formula  symmetry  system  expt.  method  remark  result
Bi8Se3  #12  Cl_Se defect (6-fold site), 1 out of 9  -  vdW-DF2  doubtful  energy of substitution -0.72 eV
CsKCuBrCl6  #119  -  -  DFT (r2SCAN)  doubtful  hole eff. mass (directional harmonic avg.) 0.585 m_0
GdC2  I4/mmm  -  -  DFT (PBEsol)  -  average volume per atom 14.0 Å^3/atom
Ta5Ru  C2/m  -  -  OFR2  -  calculated bandgap 0.00 eV
HfTi2N3  #129  C_N defect (next to 6 Ti), 1 out of 24  -  DFT (PBEsol)  -  energy of substitution 1.64 eV
ordered Hf0.5Zr0.5SSe  #11  V_Hf^× defect, 24-atom supercell, elemental reference states  -  rVV10  -  energy of formation 5.78 eV
ZrNb2Te6  #12  -  -  rVV10  without LO-TO splitting  ω_max(Γ) 234 1/cm
Hf2ZrNbN4  #166  -  -  DFT (PBEsol)  doubtful  electronic DOS in a window of about ±0.4 eV centered on the Fermi energy 0.351 states/eV per atom
ordered Hg0.5Zn0.5Se0.5Te0.5  #31  (010)-oriented surface, 8.7 Å thick layer  -  hybrid DFT (HSE06)  doubtful: this k-mesh is coarse for a metal  CBM depth below vacuum 3.76 eV
Cs2GeCl5Br  #107  I_Br defect, 1 out of 4  -  r²SCAN0  -  calculated energy separation between the highest filled and lowest empty states 3.522 eV
MgRuO4  #14  (001)-oriented surface, 5.0 Å thick layer  -  DFT (r2SCAN)  -  avg. NN distance rNN 1.828 Å; distance between the top and bottom atomic planes of the slab 4.323 Å; shortest interatomic distance 1.739 Å
InGa4BP6  #156  Sn_P defect (site 5 of 6), 1 out of 24  -  DFT-LDA  doubtful: it includes the strain energy of another functional's geometry  energy of substitution 2.18 eV
triclinic B4CuLi6O10  P1  neutral antisite copper on the boron sublattice (site 2 of 4), cell size N_atoms = 42  -  DFT (PBEsol)  doubtful  net magnetic moment of the simulation cell (spin only) 2 μ_B; max. atomic spin moment ms 0.606 μ_B
Ru2CuAl3  P4/nmm  (100) surface, 4.2 Å film  -  DFT (PBEsol)  -  work function Φ 4.62 eV
TiNiGe  #129  Ti_Ni^× defect, 24-atom simulation cell  -  hybrid DFT (HSE06)  -  electronic DOS in a window of about ±0.4 eV centered on the Fermi energy 0.410 states/eV per atom
Ca2Au6Sb  -  film with its surfaces parallel to the (10-10) planes, thickness ≈ 11 Å, indices referred to the ordered cell  -  DFT (PBEsol)  -  work function Φ 3.90 eV
ordered W0.75Mo0.25S0.75Se1.25  #6  Sb_Se defect (site 5 of 5), 1 out of 20  -  r²SCAN+rVV10  -  calculated largest spacing between adjacent energy levels near the Fermi level 0.948 eV; calculated energy separation between the highest filled and lowest empty states 0.000 eV
BaRuPtO6  #149  (11-20)-oriented surface, 5.3 Å thick layer  -  optB88-vdW  -  CBM depth below vacuum 5.58 eV
RhNiP  #129  (100)-oriented surface, 8.7 Å thick layer  -  hybrid DFT (HSE06)  -  electronic DOS in a window of about ±0.2 eV centered on the Fermi energy 0.245 states/eV per atom
NbFeS5  #11  two-dimensional crystal, 2L  -  r²SCAN+rVV10  doubtful: the cell isn't fully relaxed  magnetic moment 0.22 μ_B/atom
L12 PtNi3  #221  Ge_Ni defect, 1 out of 24  -  DFT (r2SCAN)  -  unit-cell edge length a 3.632 Å; ⟨dNN⟩ (dopant site, 12-fold coordination) 2.592 Å; relative change in volume per atom 0.811 %
Hf6C5  R-3m  neutral Hf vacancy (site 1 of 3), 33-atom cell  -  r²SCAN+SOC  -  electronic DOS in a window of about ±0.4 eV centered on the Fermi energy 0.320 states/eV per atom
Ge2Si2C  Cm  (010) surface, 5.4 Å film  -  vdW-DF3-opt1  -  work function Φ 5.19 eV
ScPtZn  #157  Sc_Zn^× defect, 27-atom supercell, elemental reference states  -  r²SCAN+D3(BJ)  -  energy of formation -0.33 eV
olivine CoPO4  -  -  ordered moment = 3.1 μB (for Co, neutron powder diffraction)  BEEF-vdW  not the ground state  max. atomic spin moment ms 2.951 μ_B
BaGa2Ge2  #63  (110)-oriented surface, 12.2 Å thick layer  -  optB88-vdW  -  electronic DOS in a window of about ±0.2 eV centered on the Fermi energy 0.259 states/eV per atom
Ba10Bi4O3  #139  Si_Bi defect (9-fold site), 1 out of 8  -  DFT (r2SCAN)  -  unit-cell edge length a 5.390 Å; unit cell dimension c 40.27 Å; ⟨dNN⟩ (dopant site, 9-fold coordination) 3.606 Å; relative change in volume per atom -0.232 %
AuSnSb2  #122  Au_Sb^× defect, 32-atom simulation cell  -  DFT (r2SCAN)  -  average outward breathing displacement of the defect's nearest neighbours -0.007 Å; largest displacement magnitude among host-lattice atoms 0.203 Å
MgIr2Zn6  -  film with its surfaces parallel to the (11-20) planes, approximately 7 Å in thickness, {10-10}-oriented in the parent hexagonal frame, silver in place of the outermost zinc  -  hybrid DFT (HSE06)  -  work function Φ 3.94 eV
Sn2GeTe4  C2/m  -  -  DFT (PBEsol)  -  Debye temperature from elastic wave velocities 159.5 K
Hf3RuPd2  -  (110) film, about 9 Å thick  -  hybrid DFT (HSE06)  -  work function Φ 4.02 eV
TiTaAlC  #187  S_C defect, 1 out of 8  -  DFT (PBEsol)  -  electronic DOS in a window of about ±0.4 eV centered on the Fermi energy 0.390 states/eV per atom